{"formula": "IrOF4", "sg": "C2/c", "xc": "r2SCAN+rVV10", "volume [Å³/atom]": 13}
{"formula": "Ir2Ca2Si", "sg": "C2/c", "xc": "r²SCAN", "volume [Å³/atom]": 20, "experiment": "volume = 20.21 Å³/atom (diffraction)"}
{"formula": "CsBi2CdO6", "sg": "P-1", "xc": "r2SCAN+rVV10", "net moment [μB/atom]": 0.0}
{"formula": "ZnCaNa2As2", "sg": "Pmc2_1", "xc": "r²SCAN", "net moment [μB/atom]": 0.0}
{"formula": "PbMgP2S6", "sg": "R3", "xc": "r2SCAN+rVV10", "net moment [μB/atom]": 0.0}
{"formula": "neodymium orthotantalate", "sg": "Cmc2_1", "xc": "r2SCAN+rVV10", "volume [Å³/atom]": 13, "experiment": "NdTaO4 (C2/c): volume = 13.06 Å³/atom (diffraction)"}
{"formula": "AlMn3C", "sg": "Pm-3m", "xc": "GGA-PBE", "density [g/cm³]": 6.17, "cohesive energy [eV/atom]": 4.78, "states at Fermi level [per eV per atom]": 0.69}
{"formula": "Cu4Y4K2Se9", "sg": "C2/m", "xc": "r2SCAN+rVV10", "volume [Å³/atom]": 23}
{"formula": "La2TeI2", "sg": "R-3m", "xc": "r2SCAN+rVV10", "density [g/cm³]": 5.67, "energy above competing phases [meV/atom]": -5, "cohesive energy [eV/atom]": 4.51, "states at Fermi level [per eV per atom]": 0.50}
{"formula": "cobalt(III) oxyhydroxide", "sg": "Pnnm", "xc": "GGA-PBEsol", "net moment [μB/atom]": 0.0}
{"formula": "InCa3", "sg": "Fm-3m", "xc": "GGA-PBE", "energy of formation [eV/atom]": -0.2}
{"formula": "O", "sg": "P3121", "xc": "r2SCAN+D4", "volume [Å³/atom]": 13}